crystal; space group; case; theory; remark; result; measured
KAlTe2; I4/mcm; -; AM05; doubtful: it includes the strain energy of another functional's geometry; relative energy E_rel (reference: C2/c structure) -10.97 meV per atom; -
La4Y2Ge3Se3; C2/m; -; r²SCAN; -; volume 28.5 Å³ per atom; -
MgSn2Se3; Immm; -; LDA; doubtful: the gap is so narrow that the bands may be crossed or inverted; calculated E_g^dir 0.536 eV; -
Hf4Ru3Co; Pmmm; (001) biaxial strain, ε = +0.5%; PBEsol+DMFT; -; "largest local d moment surviving at long times in the paramagnet 0.561 Bohr magnetons; largest equal-time local magnetic moment of any d shell 1.511 Bohr magnetons; quasi-particle mass in units of the bare band mass 1.503"; -
Hf2Ag; Cmmm; -; PBEsol; -; volume 19.6 Å³ per atom; -
WNb3Se8; P-6m2; -; HSE06+D3(BJ); -; calculated band-gap energy 0.00 eV; -
Ga5AlP2Sb4; C2; (001) biaxial strain, ε = -2.4%; r²SCAN; -; "lattice parameter a 17.21 angstrom; b lattice parameter 5.779 angstrom; unit-cell edge length c 6.026 angstrom; ρ_calc 5.125 g/cc; nearest-neighbor distance averaged over all atoms 2.451 angstrom; distance from phosphorus to the closest atom in its first coordination shell 2.370 angstrom"; -
Cu2AlBS4; C2; -; TASK; -; "lowest photon energy hν with α ≥ 10 μm⁻¹ 3.638 eV; reflectance at 589 nm 19.45 %; n(589 nm) 2.578; Im(ñ) at 589 nm 0.000; n(193 nm) 2.293; Im(ñ) at 193 nm 0.972"; -
BaCu2TiS4; I222; -; MACE-MPA-0 (machine-learned potential); -; frequency of the lowest Γ-point optical mode (negative values denote imaginary frequencies) -35.50 cm^-1; -
PtTe2; P2_1/c; -; rev-vdW-DF2; -; "electronic density of states near the Fermi level (within about 0.2 eV) 0.435 states/eV per atom; shear modulus (VRH average) 23.66 GPa; Hill Young's modulus E_H 64.09 GPa; Poisson's ratio ν_H in the Hill approximation 0.354"; -
HfFe4Ag; F-43m; -; HSE06; -; volume 14.8 Å³ per atom; -
La3RhIn3Sn2; P-62m; -; r²SCAN; -; "lattice parameter a 7.766 angstrom; unit-cell edge length c 4.628 angstrom; ρ_calc 7.567 g/cc; nearest-neighbor distance averaged over all atoms 2.989 angstrom"; -
ScNi2; Fd-3m; at 10 GPa; PBEsol; -; frequency of the lowest Γ-point optical mode (negative values denote imaginary frequencies) 115.3 cm^-1; -
Y3CoInS7; P6_3; -; HSE06; doubtful: the run may have ended in a false, metastable or unconverged electronic or spin state; calculated band-gap energy 0.00 eV; -
Zr3PtPdNiGa3; P-62m; -; MACE-MPA-0 (machine-learned potential); -; "elastic constant C44 68.51 GPa; Poisson's ratio ν_H in the Hill approximation 0.345; longitudinal acoustic velocity (polycrystalline average) 4.679 km/s; transverse elastic wave velocity in the polycrystal 2.276 km/s; Θ_D (elastic) 295.0 K"; -
Fe2Pt5Ni3; C2/m; uniaxial strain ∥ [010]: +2%; PBEsol; -; "lattice parameter a 8.362 angstrom; b lattice parameter 3.741 angstrom; unit-cell edge length c 8.421 angstrom; ρ_calc 15.93 g/cc; nearest-neighbor distance averaged over all atoms 2.604 angstrom; distance from nickel to the closest atom in its first coordination shell 2.588 angstrom"; -
TaV2Si6; C222; (001) biaxial strain, ε = +3%; r²SCAN; -; "longest Ta bond length in the first coordination shell 2.791 angstrom; perpendicular strain ε_⊥ along the (001) normal -0.949 %"; -
CO2 phase III; -; -; PBEsol+D3; -; m_h* (harmonic average over directions) 2.598 mₑ; -
MnCu3Zn4; P4/mmm; -; LDA; -; "electronic density of states near the Fermi level (within about 0.2 eV) 0.354 states/eV per atom; spin polarization near the Fermi level -15.25 %; maximum spin magnetic moment on a single atom 2.512 Bohr magnetons; MAE (positive for easy axis) 0.049 meV per atom; uniaxial magnetocrystalline anisotropy constant K_u (positive for easy axis) 0.632 MJ/m³; orbital moment m_orb of the most strongly magnetic element 0.024 Bohr magnetons"; -
RuNi3Al4; P4/mmm; -; RPA@r2SCAN; -; formation energy -0.65 eV atom⁻¹; -
tistarite (Ti2O3); -; -; r²SCAN; -; volume 10.4 Å³ per atom; volume 10.53 Å³/atom (diffraction)
TiV3Mn4; C2/m; -; MS-B86bl; -; "electronic density of states near the Fermi level (within about 0.4 eV) 0.484 states/eV per atom; spin polarization near the Fermi level -25.00 %; maximum spin magnetic moment on a single atom 0.400 Bohr magnetons"; -
SnTl2GeP4; Fmm2; -; HSE06; doubtful: it includes the strain energy of another functional's geometry; formation energy 0.18 eV atom⁻¹; -
HfMnCoRh; F-43m; +1% uniaxial strain along [001]; PBEsol+SOC; -; "electronic density of states near the Fermi level (within about 0.2 eV) 0.496 states/eV per atom; maximum spin magnetic moment on a single atom 3.590 Bohr magnetons; largest magnitude of the atomic orbital moment μ_L 0.053 Bohr magnetons"; -